Simulation summary

In the lab, KFeS2 (C2/c) shows a band gap of 0.35 eV. We ran r2SCANh on potassium dithioferrate (space group C2/c, #15) and found that its band gap by r2SCANh is 2.23 eV and its excess of the least direct gap over the band gap by r2SCANh is 0.17 eV.
When LiCaFeAs2 (space group P2_1/c, #14) is calculated with r2SCANh, the band gap by r2SCANh is 1.21 eV and the excess of the least direct gap over the band gap by r2SCANh is 0.00 eV.
When AgFeO2 (R-3m) is measured, the optical gap is 1.82 eV (3-layer polytype, powder, diffuse reflectance). When delafossite silver ferrite (space group R-3m, #166) is calculated with r2SCANh, the band gap by r2SCANh is 2.04 eV and the excess of the least direct gap over the band gap by r2SCANh is 0.03 eV.
We ran r2SCANh on TlCrSn2Se6 (space group C2/m, #12) and found that its band gap by r2SCANh is 1.02 eV and its excess of the least direct gap over the band gap by r2SCANh is 0.16 eV.